First-principles data

- La4Ce2CoSn2 (Amm2): AM05+SOC net magnetic moment μ 0.19 μ_B/atom
- (10-10)-oriented hexagonal Y2RuIn3 surface (P63/mmc), film thickness 10.0 Å: r2SCAN mean NN distance 2.946 Å, height difference between the highest and lowest nuclei in the film 8.802 Å, closest atom–atom distance 2.749 Å
- (11-20)-oriented trigonal Pt7Ni2 surface (P-31m), film thickness 9.4 Å: r2SCAN workfunction 5.29 eV
- monoclinic Hf4NbS10 (C2/m), freestanding sheet, 2-layer slab: rVV10 electronic density of states near the Fermi level (within about 0.2 eV) 0.341 states/eV per atom
- monoclinic Sb2OSSe (C2/m): HSE06+D3(BJ) calculated largest energy gap near the Fermi level 1.635 eV, calculated energy separation between the highest filled and lowest empty states 1.635 eV
- stannite Cu2HgSnS4, aluminum replacing copper (Al_Cu), with 10% aluminum: PBEsol calculated largest energy gap near the Fermi level 0.217 eV, calculated energy separation between the highest filled and lowest empty states 0.000 eV; vs measured: undoped Cu2HgSnS4 (I-42m): band gap = 0.83 eV (powder, UV/Vis/NIR diffuse reflectance)
- (001)-oriented monoclinic Sr2CuP2O8 surface (C2/m), film thickness 6.3 Å: optB88-vdW (remark: not the ground state) net magnetic moment μ 0.08 μ_B/atom
- cubic RhNiAuIn (F-43m): vdW-DF3-opt1 electronic density of states near the Fermi level (within about 0.4 eV) 0.652 states/eV per atom
- (001)-oriented tetragonal NbNiGe surface (I4/mmm), film thickness 12.9 Å: HSEsol calculated band gap 0.00 eV
- rhombohedral CsZn2BO3Cl2 (R32): PBEsol+D3 volume per atom 22.0 Å³/atom
- monoclinic La3FeAu (C2/m): PBEsol volume per atom 26.2 Å³/atom
- tetragonal IrIn8O8 (I4/mmm), cadmium replacing indium (Cd_In) (site 2 of 2), sublattice concentration 1/16: PBEsol electronic density of states near the Fermi level (within about 0.4 eV) 0.309 states/eV per atom, net magnetic moment of the simulation cell (spin only) 0.000 μB, largest on-site spin moment 0.000 μB